Task: estimate the PET-OMat-S (machine-learned potential) result for SrMnCuP2 (I-4m2, tetragonal) (remark: not the ground state).
Answer: average volume per atom 18.3 Å3/atom

Q: What does PET-OMAD-S (machine-learned potential) give for SnSi3Ge4 (P-43m, cubic)?
A: The average volume per atom is 22.9 Å3/atom.

Q: What does r2SCAN give for rock-salt barium monoxide?
A: The average volume per atom is 21.3 Å3/atom.

Q: What does PBEsol give for AlPOTe3 (P1, triclinic)?
A: The average volume per atom is 28.1 Å3/atom.

Q: What does HSE06 give for Fe2PdAl3 (P-3m1, trigonal) (remark: doubtful: a missing or small moment may come from starting with too little spin, or none)?
A: The average volume per atom is 12.2 Å3/atom.

Task: estimate the vdW-DF3-opt1 result for Bi3GaO (Pm-3m, cubic).
Answer: average volume per atom 24.4 Å3/atom

Q: What does PBEsol give for Cs2AgRhF6 (Fm-3m, cubic)?
A: The average volume per atom is 16.9 Å3/atom.

Q: What does rSCAN give for CaC2-type yttrium dicarbide (-2% isotropic strain within the (001) plane)?
A: The average volume per atom is 13.3 Å3/atom.
Experimentally, unstrained YC2 (I4/mmm) has a volume of 13.95 Å³/atom (diffraction).